At the r2SCAN, of the electrons alone, at long wavelengths level, ordered Hf₀.₅Ti₀.₅O₂ (Cmm2) shows an optical index n of 2.277 and an optical anisotropy Δn of 0.098. As measured, Hf0.5Ti0.5O2 (orthorhombic, Pbcn) has a refractive index of 2.08 (film, at 550 nm, as deposited, XPS Hf:Ti 0.48:0.52).
At the r2SCAN+rVV10 level, Li4ZnSi2 (R-3m) (wavelength: 633, thickness: 10) shows a minimum ħω_p over polarizations of 0.51 eV, a middle principal plasma frequency normalised by the highest of 1, a transparency bandwidth above the lowest plasmon energy of 0.00 eV, a power reflection coefficient at 633 nm of 32 %, a −ε′/ε″ (633 nm) of 0.00 and a L* colour parameter of 68.
According to r2SCAN+rVV10, the protactinium antimonide Pa₅Sb₄ (P6₃/mcm) has a volume of 25.5 Å³ per atom.
According to vdW-DF3-opt2, Cs2AgCl4 (I4/mmm) has a volume of 31.4 Å³ per atom.
At the r²SCAN level, ThAl2 (I41/amd) shows a magnetization M of 0.00 μ_B/atom.
At the r²SCAN level, the yttrium nickel scandium oxide YNi₂ScO₆ (R3) shows a spin-phonon shift at the Brillouin zone centre of 27 cm^-1 and a minimum zone-centre optical phonon frequency over the two magnetic orderings of 169 cm^-1.
At the r2SCAN+rVV10 level, HgIn₂S₄ thiospinel shows a mh* along the heaviest direction of 1.12 m_e, a splitting between the top two valence bands at the VBM of 0.41 eV, a minimum CB to CB+1 separation ΔE_min around the CBM of 0.73 eV, a minimum VB1–VB2 splitting over states near the VBM of 0.00 eV and a larger of the average electron and hole effective masses of 1.12 m_e.
At the r2SCAN, for the best-conducting or the mean polarisation level, ordered Mg₀.₆Hg₀.₄ (P4/mbm) shows a lowest plasmon energy (best-conducting or mean polarization) of 9.50 eV.
At the r²SCAN level, Si2ON2 (Cc) shows a volume of 11.2 Å³ per atom. When Si2ON2 (Cmc21) is measured, the volume is 11.70 Å³/atom (diffraction).
At the r2SCAN+rVV10 level, the hafnium zirconium cobalt telluride Hf₃Zr₃CoTe₂ (P6̄2m) shows a calculated E_gap of 0.00 eV.
According to r²SCAN, the yttrium platinum arsenide YPtAs (F4̄3m) has a mass per unit volume of 9.28 g cm⁻³, an energy relative to the most stable decomposition products of 363 meV atom⁻¹, a cohesive energy of 5.24 eV/atom and a total density of states (TDOS) at EF of 0.04 per eV per atom.
At the r2SCAN+rVV10 level, the potassium bromide KBr₃ (Pbcn) shows a mass per unit volume of 3.39 g cm⁻³, an energy relative to the most stable decomposition products of 45 meV atom⁻¹ and a cohesive energy of 2.33 eV/atom.